Calculated properties

Within r2SCANh, CuB2O4 [I-42d] is found to have a r²SCANh bandgap E_g of 2.93 eV and a difference between the direct and fundamental band gaps (r2SCANh) of 0.01 eV. In the lab, CuB2O4 (I-42d) shows a band gap of 4.0 eV (tetragonal, single crystal, optical absorption).
TaFePt2 [I4/mmm] was studied in DFT-r2SCAN, where its E_f equals -0.61 eV per atom.
B6O [R-3m, No. 166] was studied in the RPA on the bulk modulus (on r2SCAN's orbitals), where its B_RPA equals 231 GPa. As measured, it has a bulk modulus of 228 GPa.
an AgScS2(100) slab [I41md, No. 109] was studied in DFT-r2SCAN, where its surface energy equals 0.41 J m-2.
ilmenite CdSnO3 [R-3] was studied in DFT-r2SCAN, where its magnetization M equals 0.00 μ_B/atom.
CuCrTiO4 [P21/m, No. 11] was studied in r2SCAN+U, where its largest local moment equals 2.45 Bohr magnetons, its spontaneous magnetization equals 0.00 T and its energetic preference for ferromagnetism over the lowest-lying alternative ordering equals -2 meV per magnetic atom.
Ba2ZnZrS5 [Cm] was studied in DFT-r2SCAN, where its magnetization M equals 0.00 μ_B/atom.
Within GW (G0W0 from HSE06), HgCd4Te5 [R3m, No. 160] is found to have a calculated energy gap of 1.31 eV. In experiments on HgCd4Te5 (alloy, F-43m), the band gap is 1.05 eV (300 K, optical transmission).
Within r2SCAN+U, CoMnO2(BO3) [P21/c, No. 14] is found to have a largest local moment of 2.57 Bohr magnetons, a spontaneous magnetization of 0.52 T and an energetic preference for ferromagnetism over the lowest-lying alternative ordering of 25 meV per magnetic atom.
Within DFT-r2SCAN, Cs2BaI4 [I-42d] is found to have a magnetization M of 0.00 μ_B/atom.
Within DFT-r2SCAN, ThC [Cmcm, No. 63] is found to have an atomic volume of 19.6 A^3/atom. When ThC (Fm-3m) is measured, the volume is 24.46 Å³/atom (diffraction).
ZrPt3 [R-3m] was studied in the RPA on formation and cohesion (on r2SCAN's orbitals) (remark: from hcp Zr), where its formation energy E_f at the RPA level equals -1.10 eV per atom. When ZrPt3 (P63/mmc) is measured, the formation enthalpy is -552 kJ/mol (298 K).
a Li2RuNbO6(0001) slab [R-3, No. 148] was studied in DFT-r2SCAN, where its surface energy equals 0.31 J m-2.
Within BEEF-vdW, Sc3NbFe4Co2Be2 [Cm, No. 8] is found to have an E_f of -0.24 eV per atom.
Within PET-OMat, harmonic, on a structure that the potential relaxed and DFT didn't, Cu3GaO3 [P1, No. 1] is found to have a wavenumber of the lowest-lying q = 0 optical phonon computed with an ML potential (negative for an unstable mode) of 10 cm⁻¹, a MLIP highest zone-center phonon frequency without the non-analytical correction of 716 cm⁻¹, a MLIP-predicted frequency of the softest cell-doubling mode (negative for an unstable mode) of -45 cm⁻¹, a wavenumber of the largest imaginary mode from a machine-learned force field (written as negative, 0 if absent) of -45 cm⁻¹ and a highest phonon frequency from a machine-learned interatomic potential of 716 cm⁻¹.
Within DFT-r2SCAN, Cu2ZrRuO6 [Ibca, No. 73] is found to have a magnetization M of 0.00 μ_B/atom.
Within DFT-r2SCAN, LiMgNi2Ti8N12 [C2/m] (remark: the magnetic order is undecided) is found to have a largest local moment of 0.73 Bohr magnetons, a spontaneous magnetization of 0.06 T, a magnitude of the spin polarization at the Fermi level of 35 % and an energetic preference for ferromagnetism over the lowest-lying alternative ordering of 0.0 meV per magnetic atom.
LaTh3Co2C4H2 [C2, No. 5] was studied in DFT-r2SCAN, where its theoretical density equals 9.24 g/cc, its energy relative to the most stable decomposition products equals 119 meV atom⁻¹, its energy of cohesion equals 5.86 eV per atom and its electronic DOS g(E_F) equals 0.19 per eV per atom.
Within DFT-HSE06, RaSiF6 [F-43m, No. 216] is found to have a calculated E_g^dir of 9.64 eV.
Pd2Cu [Pnma, No. 62] was studied in DFT-r2SCAN, where its magnetization M equals 0.00 μ_B/atom.
Within DFT-r2SCAN, FeCo3 [P-6m2] is found to have a theoretical density of 8.77 g/cc, an energy relative to the most stable decomposition products of 181 meV atom⁻¹, an energy of cohesion of 4.64 eV per atom and an electronic DOS g(E_F) of 0.84 per eV per atom.
Within r2SCAN+U, Ni2WO6 [P-1, No. 2] is found to have a largest local moment of 1.59 Bohr magnetons, a spontaneous magnetization of 0.24 T, a magnitude of the spin polarization at the Fermi level of 100 % and an energetic preference for ferromagnetism over the lowest-lying alternative ordering of 7 meV per magnetic atom.
Within DFT-r2SCAN, AgScMoO5 [Pnma, No. 62] is found to have an atomic volume of 14.9 A^3/atom.
Within DFT-r2SCAN, B2 MgO is found to have an E_f of -2.16 eV per atom. In the lab, MgO (NaCl type, Fm-3m) shows a formation enthalpy of -601.7 kJ/mol (298 K).